Calculated properties

According to r2SCAN, hexagonal CsMgCl3 (P63/mmc) has an average volume per atom of 28 Å³ per atom.

According to PET-OMat-S (machine-learned potential), MoNiCu5 (Cm, No. 8) has an average volume per atom of 12 Å³ per atom.

According to HSE06, Li4CoN2 (Immm, No. 71) has an average volume per atom of 13 Å³ per atom.

According to MACE-MPA-0 (machine-learned potential), UAsS (P4/nmm, No. 129) has an average volume per atom of 20 Å³ per atom. In experiments on it, the volume is 20.18 Å³/atom (diffraction).

According to PBEsol, Sn4Hg2S3Te3 (Pm) (at 2 GPa) has an average volume per atom of 27 Å³ per atom.

At the WC level, K2CdSiSe4 (I-42m, No. 121) shows an average volume per atom of 31 Å³ per atom.

At the PBEsol level, Mg4Cd3Se5Te2 (R3m) shows an average volume per atom of 23 Å³ per atom.

According to PBEsol, chalcopyrite AgGaS2 (I-42d, No. 122) has an average volume per atom of 21 Å³ per atom. When it is measured, the volume is 21.30 Å³/atom (diffraction).

According to r2SCAN, PbBPO5 (P3121, No. 152) ((10-10) plane strained biaxially by -1.2%) has an average volume per atom of 12 Å³ per atom. When unstrained PbBPO5 (P3121) is measured, the volume is 11.55 Å³/atom (diffraction).

At the PET-OMat-S+D3(BJ) (machine-learned potential) level, C23H11F5O2S2 (P-1, No. 2) (under an applied pressure of 2 GPa) shows an average volume per atom of 10 Å³ per atom. Experiment gives C23H11F5O2S2 (P-1) at ambient pressure a volume of 11.21 Å³/atom (293 K, diffraction).

At the PET-OMat-S (machine-learned potential) level, Al5P4Sb (R3m, No. 160) (+0.75% axial strain in the [0001] direction) shows an average volume per atom of 23 Å³ per atom.

At the PBEsol level, Sn2SiSe3S (Cm, No. 8) (Cm-ordered, unlike-pair fraction 56%) shows an average volume per atom of 28 Å³ per atom.

At the rVV10 level, α-tetrathiafulvalene (C6H4S4) (P21/c, No. 14) (under an applied pressure of 2 GPa) shows an average volume per atom of 12 Å³ per atom. Measurements on C6H4S4 (P21/c) at ambient pressure find a volume of 13.85 Å³/atom (98 K, diffraction).

According to PET-MAD-S 1.6 (machine-learned potential), BaAu2Al2 (P4/nmm, No. 129) (under an applied pressure of 2 GPa) has an average volume per atom of 22 Å³ per atom.

According to rev-vdW-DF2, YOI (R-3m, No. 166) ((0001) plane strained biaxially by -2.4%) has an average volume per atom of 23 Å³ per atom.

At the r2SCAN level, Ba6Sr5CaMg4 (C2/m, No. 12) shows an average volume per atom of 50 Å³ per atom.

At the HSE06 level, Ti2CrCN2 (Fmm2, No. 42) shows an average volume per atom of 9 Å³ per atom.

According to HSE06, CsNaMgCdBi2 (Pmm2, No. 25) has an average volume per atom of 37 Å³ per atom.

At the MACE-MPA-0 (machine-learned potential) level, BaSnO3 (R-3, No. 148) shows an average volume per atom of 17 Å³ per atom. Experiment gives BaSnO3 (Pm-3m) a volume of 13.87 Å³/atom (diffraction).

At the r2SCAN level, Mg3P2O8 (Cmce, No. 64) shows an average volume per atom of 10 Å³ per atom. As measured, Mg3P2O8 (P21/c) has a volume of 12.24 Å³/atom (296 K, diffraction).

According to PBEsol, WAu4 (I4/m, No. 87) has an average volume per atom of 17 Å³ per atom.

According to PET-OMat-S+D3(BJ) (machine-learned potential), Cl (Cmce, No. 64) has an average volume per atom of 27 Å³ per atom. In experiments on it, the volume is 27.53 Å³/atom (22 K, diffraction).

At the PBEsol level, Cd2HgSSe2 (P-3m1, No. 164) shows an average volume per atom of 22 Å³ per atom.

At the rMS-RPBEl level, BaPb2Te3 (P-3m1, No. 164) ((0001) plane strained biaxially by -1%) shows an average volume per atom of 38 Å³ per atom.